First-principles data

IrRhCoNi intermetallic (No. 160) by MACE-MPA-0 (machine-learned potential) => bulk modulus 261 GPa
PrAsO4 (I41/a), (001) surface, 11.5 Å film by MACE-MPA-0+D3(BJ) (machine-learned potential) => surface energy 1.03 J/m²
YSc₂AlO₆ (yttrium scandium aluminum oxide) (No. 146), Sn on the Al site, 1/4 substitution by DFT-LDA (remark: doubtful: it includes the strain energy of another functional's geometry) => substitution energy 5.35 eV
AuAg₂In intermetallic (No. 139), (100) surface, film thickness 8.2 Å by HSE06 hybrid DFT (remark: doubtful) => density of states within about 0.2 eV of the Fermi level 0.336 states/eV per atom
W4Ni9 (R-3m) by HSE06 hybrid DFT (remark: doubtful: it includes the strain energy of another functional's geometry) => formation energy 0.18 eV per atom
PtAgCu₆ intermetallic (No. 123) by r2SCAN meta-GGA => density of states within about 0.4 eV of the Fermi level 0.267 states/eV per atom
Y2HfP3 (C2/m) by BEEF-vdW => volume 20.9 Å³ per atom
RbSn₂Br₅ (rubidium tin bromide) (No. 69), K on the Rb site, 1/4 substitution by HSE06 hybrid DFT => calculated widest gap near the Fermi level 3.167 eV, calculated gap between filled and empty levels 3.167 eV; vs experiment: undoped RbSn2Br5 (I4/mcm): optical gap 3.2 eV (powder, optical spectroscopy)
Sr₂TiPtO₆ (strontium titanium platinum oxide) (No. 87), (100) surface, film thickness 8.2 Å by HISS => ionization energy 7.04 eV
Hf₂TiNbN₄ (hafnium titanium niobium nitride) (No. 119) by GGA-PBEsol => elastic constant C33 650.0 GPa, elastic constant C44 123.0 GPa, Poisson's ratio (Hill average) 0.260, longitudinal speed of sound in a polycrystal 6.961 km/s, transverse speed of sound in a polycrystal 3.964 km/s, elastic Debye temperature 594.9 K
NbCoP (niobium cobalt phosphide) (No. 189), (101̄0) surface, film thickness 5.2 Å by r2SCAN meta-GGA => work function 3.87 eV
copper germanium selenide (010) surface (No. 36), film thickness 10.1 Å by HSE06 hybrid DFT => surface energy 0.24 J/m²
ZrTa2Ir9 (P4/mmm), neutral Ir vacancy (site 2 of 4), 24-atom cell, from the pure elements by HSE06 hybrid DFT (remark: doubtful: it includes the strain energy of another functional's geometry) => formation energy 4.13 eV
AuIn₂SnBi intermetallic (No. 156), (112̄0) surface, film thickness 4.5 Å by GGA-PBEsol (remark: doubtful) => density of states within about 0.2 eV of the Fermi level 0.437 states/eV per atom
BaNiO3 (P63mc) by optB88-vdW (remark: doubtful: it includes the strain energy of another functional's geometry) => formation energy -2.01 eV per atom
WSnS₂Se₂ (No. 8), atomically thin sheet, 3-layer slab by r2SCAN+SOC => density of states within about 0.2 eV of the Fermi level 0.314 states/eV per atom